Computed values

1. Sr2PtCuAl4 (space group Pm): DFT-HSE06 calculated Eg 0.00 eV
2. germanium phosphide (space group R-3m): optB86b-vdW calculated Eg 0.00 eV; vs experiment: GeP (C2/m): band gap 0.9 eV
3. Mo2Se3Te (space group P2/m): HSE06+D3 calculated Eg 1.23 eV; vs experiment: Mo2Se3Te (alloy, P63/mmc): optical gap 1.42 eV (1 layer, photoluminescence peak)
4. BaNiCu2 (space group R-3m): DFT-r2SCAN calculated Eg 0.00 eV
5. MnPd4(001) surface (space group I4/m), 5.9 Å slab: DFT-r2SCAN (remark: not the ground state) calculated Eg 0.00 eV
6. FrLi2As (space group Pmmn), (010) surface, 17.6 Å film: HISS calculated Eg 1.24 eV
7. TaIrO4(100) surface (space group C2/m), 17.8 Å slab: DFT-HSE06 calculated Eg 2.40 eV
8. Mg2Pd6B (space group Fm-3m): sX-LDA calculated Eg 0.00 eV
9. MnCo3 (space group I4/mmm): DFT-HSE06 calculated Eg 0.00 eV
10. KBaSb (space group P63/mmc): DFT-HSE06 calculated Eg 0.84 eV
11. TiVCoAl(110) surface (space group F-43m), 10.5 Å slab: DFT-PBEsol calculated Eg 0.00 eV
12. CoNi3Cu2(11-20) surface (space group P3m1), 6.2 Å slab: DFT-HSE06 calculated Eg 0.00 eV
13. Y4SeS2(11-20) surface (space group R-3m), 7.7 Å slab: DFT-PBEsol calculated Eg 0.00 eV
14. Ba2BiSbO6(010) surface (space group C2/m), 9.0 Å slab: HISS calculated Eg 2.03 eV
15. ordered Ba1.5Sr0.5Cu2O3 (space group P1): r2SCANh calculated Eg 3.05 eV
16. Ga2BiSbO8(010) surface (space group Cmmm), 10.0 Å slab: DFT-HSE06 calculated Eg 2.05 eV